First-principles data

Compound; Space group; Case; Theory; Remark; Result; measured
monoclinic Y6P3TeS2; C2/m; -; HSE06; -; theoretical bandgap energy 0.00 eV; -
tetragonal zinc aluminum selenide (ZnAl2Se4); P-42m; +0.75% uniaxial strain along [110]; PBEsol; -; cell volume per atom 23.5 A^3/atom; unstrained ZnAl2Se4 (I-4): volume = 23.58 Å³/atom (diffraction)
hexagonal Ge5C; P-6m2; -; PBEsol; -; cell volume per atom 19.0 A^3/atom; -
cubic Ba-Au-Cu compound Ba2AuCu; Fm-3m; -; vdW-DF2; doubtful; ⟨vF⟩ 4.458 10⁵ m/s; -
rhombohedral Ag2TlPBr6; R-3; -; r2SCAN; -; "lowest ω_opt(Γ) (< 0 if imaginary) -35.70 cm^-1; average high-frequency dielectric constant 4.901; orientationally averaged refractive index in the long-wavelength limit 2.214"; -
cubic V-Ru compound VRu3; Pm-3m; -; PBEsol; -; cell volume per atom 13.3 A^3/atom; -
rhombohedral AgBiSTe; R3m; -; PET-OMAD-S (machine-learned potential); -; "elastic tensor component C44 26.65 GPa; νH 0.313; longitudinal acoustic velocity (polycrystalline average) 3.345 km/s; polycrystalline shear wave velocity 1.746 km/s; θD from the mean sound velocity 200.3 K"; -
monoclinic CdGeAsSb; Cc; +2% biaxial strain in the (100) plane; PBEsol; -; lowest ω_opt(Γ) (< 0 if imaginary) 38.47 cm^-1; -
trigonal potassium lithium zinc oxide (KLiZnO2); P3m1; -; PBEsol; -; theoretical direct gap Eg,dir 1.844 eV; -
orthorhombic AuSi2P3; Imm2; -; PET-OMat-S+D3(BJ) (machine-learned potential); -; "G_Hill 45.03 GPa; Hill-averaged Young's modulus 117.7 GPa; νH 0.307; longitudinal acoustic velocity (polycrystalline average) 5.640 km/s; polycrystalline shear wave velocity 2.975 km/s; θD from the mean sound velocity 372.2 K"; -
rhombohedral CaLaAsTe; R3m; -; r2SCAN; -; cell volume per atom 31.2 A^3/atom; -
orthorhombic magnesium zinc oxide (Mg2ZnO3); Immm; at 4 GPa; DD-RSH-CAM; -; theoretical direct gap Eg,dir 7.066 eV; -
monoclinic cobalt lead iodide (CoPb2I6); C2/m; -; rVV10; -; bulk modulus B 14 GPa; -
tetragonal K2MnF2Cl4; I4/mmm; -; r2SCAN; -; formation energy per atom -2.12 eV atom⁻¹; -
rhombohedral tin zinc sulfide (SnZnS2); R-3m; -; LDA; -; bulk modulus B 82 GPa; -
rhombohedral Al5Bi2AsSb2; R3m; -; GW (G0W0 from HSE06); -; theoretical direct gap Eg,dir 0.802 eV; -